ordered Cd0.5Zn0.5Se [Pmc21], neutral V_{Se} defect (site 2 of 2), 32-atom cell by HSE03 => calculated largest energy gap near the Fermi level 1.839 eV, calculated energy gap between occupied and unoccupied states 1.839 eV [expt.: undoped Cd0.5Zn0.5Se (alloy, F-43m): band gap 2.1 eV (experimental value quoted from Adachi's 2009 compilation)]
MoAlB MAB phase [Cmcm], neutral V_{Mo} defect, 30-atom cell by r2SCAN => N(E) within ~0.4 eV of EF 0.273 states/eV per atom
Cu2O [Pn-3m], (111)-oriented surface, 5.0 Å film by vdW-DF-C09 => conduction band minimum below the vacuum level 4.55 eV [expt.: Cu2O (cuprite, Pn-3m): electron affinity 3.2 eV]
CoPtSi2 [Pmc21] by PBEsol (remark: doubtful: it includes the strain energy of another functional's geometry) => formation energy from the elements -0.72 eV atom⁻¹
Hf2ZrC2N [P3m1], neutral V_{Zr} defect, under +2.4% of biaxial strain in the (0001) plane, 24-atom cell by PBE => N(E) within ~0.4 eV of EF 0.240 states/eV per atom
HfZr2N3 [I4/mmm] by PBEsol => B0 276 GPa
H2CdO2, freestanding sheet by LDA => ionisation energy 4.60 eV
Lu2CdS4 [I41/amd], Bi_{Cd} defect, 1 in 4 by PBE => lattice parameter along the a axis 7.926 Å, lattice constant c 11.15 Å, average nearest-neighbor distance at the 4-coordinate dopant site 2.705 Å, volume change per atom 2.099 %
stishovite (SiO2), N_{O} defect, 25% N by LDA (remark: doubtful: the moment doesn't fit the electron count, so bands are partly filled on this k-mesh) => net spin magnetization integrated over the cell 0.852 μB, largest local magnetic moment (spin contribution) 0.467 μB
delta-GaSe [P63mc], sheet, 1 layer by LDA => conduction band minimum below the vacuum level 4.20 eV [expt.: GaSe (phase not stated): electron affinity 3.35 eV]
Ca2Ti3O8 [C2/m] by PBEsol => highest phonon frequency at q = 0 for the cell used in the calculation 683.9 1/cm
BiVC2 [P63mc], sheet, 2 layers by PET-OMat-S+D3(BJ) (machine-learned potential) => cleaving energy 0.70 J/m2
Heusler ZrCo2Sn, (110)-oriented surface, 4.4 Å film by r2SCAN+rVV10 => N(E) within ~0.2 eV of EF 0.780 states/eV per atom, degree of spin polarisation around EF -14.76 %, largest local magnetic moment (spin contribution) 0.947 μB
zinc-blende CdTe [F-43m], neutral O interstitial, 32-atom cell by PBE => maximum atomic displacement in the host lattice 0.513 Å
ordered W0.5Mo0.5Si2 [C2/m], (100)-oriented surface, 11.7 Å film by PBE => WF 4.51 eV
ordered GaAs0.5P0.5 [P3m1], neutral As_{P} defect (site 3 of 3), 36-atom cell by PBEsol => average nearest-neighbor outward relaxation at the defect site 0.064 Å, maximum atomic displacement in the host lattice 0.065 Å
HfGeO4 [Cmmm] by optB88-vdW => calculated Eg (direct) 1.257 eV
TaNb2P3 [C2] by PBE => polycrystalline shear modulus in the Voigt-Reuss-Hill approximation 113.8 GPa, Young's modulus E in the Hill approximation 285.6 GPa, Poisson's ratio νH in the Hill approximation 0.255
6H-ZnS, (10-10)-oriented surface, 7.8 Å film by LDA => ionisation energy 5.11 eV [expt.: ZnS (phase not stated): ionisation energy 7.5 eV]
SrIrP [P213], As_{P} defect, 12.5% As by PBEsol => N(E) within ~0.4 eV of EF 0.250 states/eV per atom
ordered In0.25Ga0.75Se, Zn_{In} defect in a sheet, 1 in 4 by PBEsol+D3 (remark: doubtful: a missing or small moment may come from starting with too little spin, or none) => net spin magnetization integrated over the cell 0.000 μB, largest local magnetic moment (spin contribution) 0.000 μB
InSbTe3, freestanding sheet by PBE (remark: doubtful) => WF 4.92 eV
NaAlAsI [Fmmm], (110)-oriented surface, 8.8 Å film by HSE06@PBE => conduction band minimum below the vacuum level 3.47 eV
HfSnS2Se2 [Pm], freestanding sheet, 2 layers by PBEsol => calculated band gap 0.00 eV
rock-salt HfN [Fm-3m] by PBE => formation energy from the elements -1.75 eV atom⁻¹ [expt.: formation enthalpy -88.2 kcal/mol (B1, 298 K)]
pre-perovskite PbTiO3 [I4/m], Ge substituting for Pb, 1 in 8 by PBE => calculated largest energy gap near the Fermi level 1.979 eV, calculated energy gap between occupied and unoccupied states 1.979 eV
NaLaO2 [I41/amd] by CHGNet 0.3.0 (machine-learned potential) => V/N 16.6 A^3/atom
pyrite-type HAlO2, (001)-oriented surface, 7.1 Å film by PBEsol => calculated Eg (direct) 4.069 eV
TiNi2AuZn2 [P4mm] by PBE (remark: without LO-TO splitting) => highest Γ-point phonon frequency 238 1/cm
Zr3PtS4Te4 [Pm], Br_{S} defect (site 1 of 4), 1 in 8 by r2SCAN => N(E) within ~0.4 eV of EF 0.215 states/eV per atom
In2PAs [I-42d], (110) surface, 8.6 Å film by PBE+D3(BJ) => ionisation energy 5.08 eV
tetragonal CaTiO3 [I4/mcm] by rigid-ion Morse (force field) => V/N 11.3 A^3/atom [expt.: volume 11.76 Å³/atom (298 K, diffraction)]